First-principles data

We ran PBE+D3(BJ) on monoclinic Br$_2$Cl$_3$F$_3$ [Cm] (-2.4% uniaxial strain along [010]) and found that its mean atomic volume is 21.5 Å3/atom.
When trigonal Si$_4$C$_3$Ge [P3m1] is calculated with LDA, the mean atomic volume is 12.7 Å3/atom.
We ran PET-OMAD-S (machine-learned potential) on Ge3N4 [I-43d] (+1.5% biaxial strain in the (111) plane) and found that its mean atomic volume is 11.5 Å3/atom.
When V2MoRu [Fm-3m] (at 4.5 GPa) is calculated with WC (remark: doubtful), the ⟨v$_F$⟩ is 3.145 10⁵ m/s.
We ran GGA-PBEsol on trigonal ordered In$_{0.5}$Al$_{0.5}$Sb [P3m1] and found that its stiffness matrix element C33 is 97.64 GPa, its stiffness matrix element C44 is 19.26 GPa, its polycrystalline Poisson's ratio ν (Hill average) is 0.284, its Vickers hardness predicted by an empirical model is 3.632 GPa, its speed of sound (longitudinal, polycrystalline) is 3.987 km s⁻¹ and its polycrystalline shear wave velocity is 2.188 km s⁻¹.
We ran PBE+D3(BJ) on rhombohedral BiSbTe$_3$ [R-3m] (-1.5% uniaxial strain along [1-100]) and found that its lattice parameter a is 4.285 Å, its c-axis lattice parameter is 60.45 Å, its crystallographic density D$_x$ is 7.324 g/cm^3, its average nearest-neighbor distance is 3.060 Å, its minimum first-shell coordination distance d$_{min}$ of Sb is 3.004 Å and its longest center-to-vertex distance in the Sb coordination polyhedron is 3.156 Å.
When monoclinic hafnium(IV) silicate (HfSiO$_4$) [P2] (+4.5% shear strain between [001] and [010]) is calculated with GGA-PBEsol, the conduction-band effective mass is 0.60 m_e.
We ran MACE-MPA-0 (machine-learned potential) on monoclinic ordered Sn$_{0.4}$Si$_{0.6}$C [Cm] (remark: without LO-TO splitting) and found that its highest optical phonon frequency at Γ is 748 cm^-1.
We ran GGA-PBE on monoclinic Ta$_5$NbC$_2$N$_4$ [Cm] and found that its lattice parameter a is 10.52 Å, its b lattice parameter is 5.867 Å, its c-axis lattice parameter is 5.264 Å, its crystallographic density D$_x$ is 12.66 g/cm^3, its average nearest-neighbor distance is 2.101 Å and its interaxial angle β in the conventional cell is 119.5 °.
When hexagonal magnesium gallium antimonide (Mg$_{14}$GaSb) [P-6m2] is calculated with MACE-MPA-0 (machine-learned potential), the mean atomic volume is 22.5 Å3/atom.
We ran GGA-PBEsol on orthorhombic Fe$_3$Co$_6$InAl$_2$ intermetallic [Immm] and found that its lattice parameter a is 4.028 Å, its b lattice parameter is 5.747 Å, its c-axis lattice parameter is 12.09 Å, its crystallographic density D$_x$ is 8.184 g/cm^3, its average nearest-neighbor distance is 2.420 Å and its minimum first-shell coordination distance d$_{min}$ of In is 2.531 Å.
When tetragonal zinc manganese arsenide (ZnMnAs) [P4/nmm] is calculated with r²SCAN, the mean atomic volume is 18.1 Å3/atom.
We ran revTPSS on Ti$_5$Al$_2$C$_3$ MAX phase (-3% biaxial strain in the (0001) plane) and found that its mean atomic volume is 12.5 Å3/atom.
When MoCoZn2 [P4/mmm] (+6.75% shear strain between [001] and [110]) is calculated with GGA-PBE, the near-Fermi-level density of states (DOS, window half-width ≈ 0.2 eV) is 1.098 states/eV per atom, the ⟨v$_F$⟩ is 2.577 10⁵ m/s, the spin polarization around the Fermi energy is -56.59 %, the max. atomic spin moment m$_s$ is 1.581 μ_B, the E$_{strained}$ − E$_{unstrained}$ is 18.25 meV/atom and the σ$_{shear}$ is 6.386 GPa.
In the lab, PtFe3 (Cu3Au type, Pm-3m) shows a saturation moment per atom of 2.24 μB (0 K, ordered state). When tetragonal PtFe$_3$ intermetallic [P4/mmm] is calculated with GGA-PBEsol, the magnetic moment is 2.14 μB/atom.
Measurements on unstrained BAs (zinc blende, F-43m) find a highest zone-centre phonon of 697.7 cm⁻¹ (single crystal, Raman spectroscopy). When hexagonal boron monoarsenide (BAs) [P6$_3$/mmc] (-1% biaxial strain in the (0001) plane) is calculated with r2SCAN+rVV10 (remark: without LO-TO splitting), the highest optical phonon frequency at Γ is 872 cm^-1.
We ran GGA-PBEsol on monoclinic ordered NbAs$_{0.375}$P$_{0.625}$ [Cm] (+3% biaxial strain in the (001) plane) and found that its mean atomic volume is 16.7 Å3/atom.
When orthorhombic bismuth selenide iodide (BiSeI) [Pnma] is calculated with PBEsol+D3, the conduction-band effective mass is 0.24 m_e.
We ran HSE06@PBE on tetragonal Na$_4$Ag$_4$Se$_2$TeS [I4mm] and found that its calculated E$_g$ (direct) is 1.144 eV.
We ran GGA-PBEsol on ZnGaAlSe4 [I-4] and found that its stiffness matrix element C13 is 33.21 GPa, its stiffness matrix element C33 is 67.54 GPa, its stiffness matrix element C44 is 36.12 GPa, its polycrystalline Poisson's ratio ν (Hill average) is 0.247, its speed of sound (longitudinal, polycrystalline) is 3.993 km s⁻¹ and its polycrystalline shear wave velocity is 2.315 km s⁻¹.
We ran WC on trigonal zirconium tantalum carbide (ZrTaC) [P3m1] and found that its mean atomic volume is 15.0 Å3/atom.
When HfN [Fm-3m] (on the lattice of NbN) is calculated with LDA, the near-Fermi-level density of states (DOS, window half-width ≈ 0.2 eV) is 0.272 states/eV per atom and the ⟨v$_F$⟩ is 11.92 10⁵ m/s.
When rhombohedral CoNi$_2$Fe$_2$ intermetallic [R3m] is calculated with AM05 (remark: doubtful: it includes the strain energy of another functional's geometry), the formation energy per atom is 0.03 eV per atom.
When Ca2In2O5 [Ima2] (+1% biaxial strain in the (001) plane, other dimensions held) is calculated with MACE-MPA-0 (machine-learned potential), the E$_{strained}$ − E$_{unstrained}$ is 2.155 meV/atom and the mean biaxial stress (tension positive) is 2.283 GPa.
We ran LDA on rhombohedral Al$_7$P$_2$As$_5$ [R3m] (+1% biaxial strain in the (0001) plane, other dimensions held) and found that its calculated band gap is 1.50 eV.
As measured, unstrained MgSiN2 (wurtzite-type superstructure, orthorhombic, Pna21) has a band gap of 5.6 eV (powder, X-ray absorption and emission spectroscopy). We ran HSE on chalcopyrite magnesium silicon nitride [I-42d] (-0.8% uniaxial strain along [001]) and found that its calculated band gap is 4.74 eV.
When hexagonal sodium strontium phosphide (NaSrP) [P-62m] is calculated with GGA-PBE, the calculated E$_g$ (direct) is 1.239 eV.
We ran PET-OMAD-S (machine-learned potential) on cubic metallic silver (Ag) [Fm-3m] (+3.6% uniaxial strain along [110]) and found that its E$_{strained}$ − E$_{unstrained}$ is 5.975 meV/atom and its uniaxial stress (tension positive) is 3.012 GPa.
We ran r²SCAN on tetragonal lanthanum scandium aluminum oxide (La$_2$ScAlO$_6$) [P4/mmm] (at 2.5 GPa) and found that its calculated E$_g$ (direct) is 3.409 eV.
When NbW3Si8 [Cmmm] (+2% uniaxial strain along [010]) is calculated with GGA-PBEsol, the lattice parameter a is 4.532 Å, the b lattice parameter is 8.061 Å, the c-axis lattice parameter is 9.053 Å, the crystallographic density D$_x$ is 8.728 g/cm^3, the average nearest-neighbor distance is 2.621 Å and the minimum first-shell coordination distance d$_{min}$ of Si is 2.607 Å.
We ran PET-OMat-S (machine-learned potential) on monoclinic TiPdTe$_2$S$_2$ [P2/m] and found that its wavenumber of the lowest-lying optical phonon at the Brillouin zone centre (negative if imaginary) is -70.04 cm^-1.
We ran GGA-PBE on tetragonal tantalum molybdenum carbide (TaMoC$_2$) [P4/mmm] and found that its bulk modulus B$_0$ is 333 GPa.